{"compound": "trigonal ordered Sn0.375Si0.625", "space_group": "P3m1, no. 156", "system": "Al_Sn center (next to 3 Si and 1 Sn), dopant: Al, 16.7%", "method": "r²SCAN", "density of states N(E) averaged over approximately EF ± 0.4 eV [states/eV per atom]": 0.162}
{"compound": "orthorhombic Pd2B (palladium boride)", "space_group": "Pnnm, no. 58", "method": "HSE", "density of states N(E) averaged over approximately EF ± 0.4 eV [states/eV per atom]": 0.206}
{"compound": "PtCu3", "space_group": "P63/mmc", "system": "Ga substituting for Pt, 25% Ga", "method": "HSE", "density of states N(E) averaged over approximately EF ± 0.4 eV [states/eV per atom]": 0.243}
{"compound": "L12 Fe3Ge", "method": "mBEEF", "density of states N(E) averaged over approximately EF ± 0.4 eV [states/eV per atom]": 0.538, "near-EF spin polarization [%]": -6.29, "maximum site-projected spin moment [μB]": 2.486, "expt.": "ordered moment 2.2 μB (for Fe, magnetization and Mossbauer spectroscopy)"}
{"compound": "hexagonal TiW2NbSe8 (titanium tungsten niobium selenide)", "space_group": "P-6m2, no. 187", "system": "In_W center, dopant: In, 12.5%", "method": "HSE", "density of states N(E) averaged over approximately EF ± 0.4 eV [states/eV per atom]": 0.320}
{"compound": "hexagonal Ti3Se4 (titanium selenide)", "space_group": "P6_3/m, no. 176", "system": "Zr_Ti center, 1 out of 12", "method": "HISS", "remark": "doubtful: the average over energy may be far from the value at the Fermi level itself, and can even change the other way", "density of states N(E) averaged over approximately EF ± 0.4 eV [states/eV per atom]": 0.319}
{"compound": "YIn3Te4", "space_group": "R-3m", "system": "neutral Y vacancy, 32-atom cell", "method": "r²SCAN", "density of states N(E) averaged over approximately EF ± 0.4 eV [states/eV per atom]": 0.281}
{"compound": "trigonal Au-In-Sn compound Au4In3Sn3", "space_group": "P3m1, no. 156", "system": "Pt_Au center (site 4 of 4), dopant: Pt, 8.33%", "method": "BEEF-vdW", "density of states N(E) averaged over approximately EF ± 0.4 eV [states/eV per atom]": 0.408}
{"compound": "Zr2SnPtSe8", "space_group": "P3m1", "system": "neutral Pt-on-Zr antisite (site 1 of 2), 36-atom cell", "method": "rVV10", "density of states N(E) averaged over approximately EF ± 0.4 eV [states/eV per atom]": 0.209}
{"compound": "trigonal HgSbP", "space_group": "P3m1, no. 156", "system": "S_P center, 1 out of 24", "method": "BLYP", "density of states N(E) averaged over approximately EF ± 0.4 eV [states/eV per atom]": 0.302}
{"compound": "Ni5SiAs", "space_group": "P4/mmm", "method": "HSEsol", "density of states N(E) averaged over approximately EF ± 0.4 eV [states/eV per atom]": 0.365}
{"compound": "hexagonal Ta2WMoSe8 (tantalum tungsten molybdenum selenide)", "space_group": "P-6m2, no. 187", "system": "P_Se center (site 2 of 4), 1 out of 32", "method": "rMS-RPBEl", "remark": "doubtful: the cells may differ in a second way, such as a distortion that only some of them made, so their differences needn't come from the stated change", "density of states N(E) averaged over approximately EF ± 0.4 eV [states/eV per atom]": 0.416}
{"compound": "tetragonal Mo-Co-Pt compound Mo6CoPt", "space_group": "P4/mmm, no. 123", "system": "C_i[0] center, 32-atom supercell", "method": "r²SCAN", "density of states N(E) averaged over approximately EF ± 0.4 eV [states/eV per atom]": 0.910}
{"compound": "hexagonal Ti6PtTe2 (titanium platinum telluride)", "space_group": "P-62m, no. 189", "system": "Pt_Te[0] center, 27-atom supercell", "method": "TM", "density of states N(E) averaged over approximately EF ± 0.4 eV [states/eV per atom]": 0.958}
{"compound": "Mg2Au4AgAl", "space_group": "R-3m", "system": "neutral Mg-on-Al antisite, 32-atom cell", "method": "GGA-PBEsol", "density of states N(E) averaged over approximately EF ± 0.4 eV [states/eV per atom]": 0.256}
{"compound": "rhombohedral Sr-Pt-Sn compound Sr2Pt3Sn", "space_group": "R-3m, no. 166", "system": "La_Sr center, 1 out of 8", "method": "HSE", "density of states N(E) averaged over approximately EF ± 0.4 eV [states/eV per atom]": 0.389}
{"compound": "Mn8Fe3NiAs4", "space_group": "P-43m", "method": "r²SCAN", "remark": "doubtful", "density of states N(E) averaged over approximately EF ± 0.4 eV [states/eV per atom]": 0.581, "near-EF spin polarization [%]": 61.62, "maximum site-projected spin moment [μB]": 3.134}
{"compound": "cubic Ca-Ag-In compound Ca2AgIn", "space_group": "Fm-3m, no. 225", "system": "Ag_In[0] center, 32-atom supercell", "method": "r²SCAN", "density of states N(E) averaged over approximately EF ± 0.4 eV [states/eV per atom]": 0.579}
{"compound": "NiAs-type IrSn", "space_group": "P6_3/mmc, no. 194", "system": "Ca_Sn center, dopant: Ca, 2.78%", "method": "GGA-PBEsol", "density of states N(E) averaged over approximately EF ± 0.4 eV [states/eV per atom]": 0.441}
{"compound": "monoclinic ordered LaP0.8Sb0.2", "space_group": "C2/m, no. 12", "system": "V_La[0] center (next to 6 P), 30-atom supercell", "method": "HSE", "density of states N(E) averaged over approximately EF ± 0.4 eV [states/eV per atom]": 0.428}
{"compound": "cubic Mg-Y-Cu compound MgYCu4", "space_group": "F-43m, no. 216", "system": "Y_Mg[0] center, 24-atom supercell", "method": "GGA-PBEsol", "density of states N(E) averaged over approximately EF ± 0.4 eV [states/eV per atom]": 0.552}
{"compound": "Zr6In2N", "space_group": "Fm-3m", "method": "r²SCAN", "density of states N(E) averaged over approximately EF ± 0.4 eV [states/eV per atom]": 0.947}
{"compound": "orthorhombic Ni-Al compound Ni5Al3", "space_group": "Cmmm, no. 65", "system": "Pt_Ni center (next to 6 Al and 7 Ni), 1 out of 20", "method": "r²SCAN", "density of states N(E) averaged over approximately EF ± 0.4 eV [states/eV per atom]": 0.433}
{"compound": "trigonal Hf6IrSb2 (hafnium iridium antimonide)", "space_group": "P31m, no. 157", "system": "V_Hf[0] center (14-fold site), 27-atom supercell", "method": "r²SCAN", "density of states N(E) averaged over approximately EF ± 0.4 eV [states/eV per atom]": 0.629}